DFT results

Calculations on ordered WS1.5Se0.5 in Pmc21 with PBE+D3(BJ) yield a volume of 18.0 Å³/atom.
With WC, we obtain for a neutral Sr vacancy in Sr2MnO4 in I4/mmm (28-atom cell) (remark: doubtful: the moment doesn't fit the electron count, so bands are partly filled on this k-mesh) a M_tot per cell of 0.514 Bohr magnetons and a max. atomic spin moment m_s of 2.396 Bohr magnetons.
Measurements on In2O3 (Ia-3) find an ionisation energy of 8.15 eV. Calculations on the (100) surface of In2O3 in C2/m (11.6 Å film) with DFT-PBE yield an E_vac − E_VBM of 6.30 eV.
Calculations on RuCoAl2 in R-3m with DFT-r2SCAN yield a density of states within about 0.4 eV of the Fermi energy of 0.551 states/eV per atom.
Experiment gives ZrO2 (monoclinic, P21/c) a mean surface energy of 1.9 J/m² (surface enthalpy, derived from calorimetric data). Calculations on the (001) surface of monoclinic ZrO2 in P21/c (5.2 Å film) with DFT-PBE (remark: doubtful: it includes the strain energy of another functional's geometry) yield a surface formation energy of 1.15 J/m2.
With DFT-r2SCAN, we obtain for Ta4MoS10 in Cm a density of states within about 0.4 eV of the Fermi energy of 0.436 states/eV per atom.
With PBE+D3(BJ), we obtain for a two-dimensional (2D) nanosheet of WMo2SnTe8 in Pm (2 layers) a cleaving energy of 0.59 J/m2.
Calculations on substitutional Ti on the Ta site (TiTa) in TaMoCo3Ni3 in Amm2 (1 in 4) with DFT-PBEsol yield a substitution energy of -0.36 eV.
With DFT (LDA), we obtain for Zr at a substitutional site (ZrNb) in Nb (columbium) (1 in 32) a lattice constant a of 3.256 Å, an average nearest-neighbor distance at the 8-coordinate dopant site of 2.871 Å and a relative change in volume per atom of 0.652 %.
Calculations on a (110) film of AuCu (about 10 Å thick, with Ti for the outermost Au) with DFT (LDA) (remark: doubtful) yield a density of states within about 0.2 eV of the Fermi energy of 0.995 states/eV per atom.
With PW91, we obtain for W substituting for Ta in HfTa2C3 in P-3m1 (1 in 8) a density of states within about 0.4 eV of the Fermi energy of 0.298 states/eV per atom.
Calculations on the L12 ZrIr3 (111) surface (11.5 Å film) with DFT-r2SCAN yield a work function Φ of 4.73 eV.
As measured, CdSe (F-43m) has an electron mass of 0.119 m_e (film, doped, 10.5 nm, 4.2 K, cyclotron resonance). With DFT-PBEsol, we obtain for zinc-blende cadmium(II) selenide in F-43m a CBM effective mass of 0.05 m_0.
Calculations on the ordered Mg0.4Cd0.2Zn0.4Te (010) surface in Imm2 (6.7 Å film) with DFT-PBEsol yield an electron affinity (EA) of 3.65 eV.
With SevenNet-l3i5 (machine-learned potential), we obtain for LaY in P-6m2 a bulk modulus B of 32 GPa.
Calculations on a two-dimensional (2D) nanosheet of ZnPS3 in C2/m (3 layers) with r²SCAN+D3(BJ) yield a harmonic average of the effective mass of holes over crystal directions of 0.488 m_0.
Calculations on the zinc-blende carborundum (110) surface (6.2 Å film, hydrogen-capped) with DFT (LDA) yield an electron affinity (EA) of 2.96 eV.
With DFT-PBE, we obtain for B at a substitutional site (BC) in BC8 carbon (1 in 32) (remark: doubtful: it includes the strain energy of another functional's geometry) a substitution energy of 1.34 eV.
Calculations on a two-dimensional (2D) nanosheet of As2Se3 (arsenic(III) selenide) with DFT (LDA) yield an electron affinity (EA) of 4.57 eV.
Calculations on the CoAl7 (110) surface in P2/m (12.1 Å film) with DFT (LDA) yield a work function Φ of 4.13 eV.
Calculations on a neutral Li-on-Pd antisite in Heusler LiPd2Ge in Fm-3m (32-atom cell, from the pure elements) with DFT-r2SCAN yield a formation enthalpy of 0.07 eV.
Calculations on NaAgLi2S2 in P-4m2 with DFT-PBEsol (remark: doubtful: it includes the strain energy of another functional's geometry) yield a formation energy referenced to the F-43m phases of NaLiS and AgLiS of 5.345 meV/atom.
With DFT-r2SCAN, we obtain for the (100) surface of BaZrO3 in I4/mcm (11.9 Å film) a mean nearest-neighbour distance of 2.161 Å, a z_max − z_min of the slab's atomic positions of 11.00 Å and a shortest interatomic distance of 1.921 Å.
With DFT-PBE, we obtain for the (010) surface of KLaAl8 in C2/m (6.6 Å film) a work function Φ of 3.71 eV.
Measurements on NdO (Fm-3m) find a formation enthalpy of -574.3 kJ/mol (rocksalt, powder, high temperature oxide melt solution calorimetry). With DFT-PBE, we obtain for NdO (neodymium(II) oxide) in Fm-3m a formation enthalpy of -2.93 eV/atom.
With DFT-PBE, we obtain for neutral Mn on the Sn site (MnSn) in ilmenite-type manganese metastannate (40-atom cell) a M_tot per cell of 3.002 Bohr magnetons and a max. atomic spin moment m_s of 4.446 Bohr magnetons.
With DFT-r2SCAN, we obtain for the (001) surface of alpha-MgH2 in P42/mnm (13.5 Å film) an electron affinity (EA) of 1.65 eV.
Calculations on the ordered AlP0.6As0.4 (100) surface in Imm2 (7.9 Å film) with DFT-PBEsol yield an electron affinity (EA) of 4.39 eV.
With optB88-vdW, we obtain for a two-dimensional (2D) nanosheet of SnPt2S6 in P-31m (1 layer) a cleaving energy of 0.35 J/m2.
With DFT-PBEsol, we obtain for substitutional Sn on the Bi site (SnBi) (site 2 of 3) in trigonal platinum dibismuthide in P31m (1 in 18) a substitution energy of -0.16 eV.
With DFT-HSE06, we obtain for the γ-phosphorus(V) nitride (100) surface (5.2 Å film) a calculated direct band gap of 2.351 eV.
Calculations on a neutral Zn vacancy in BeZnSe2 in P3m1 (36-atom cell, from the pure elements) with DFT-PBEsol yield a formation enthalpy of 2.80 eV.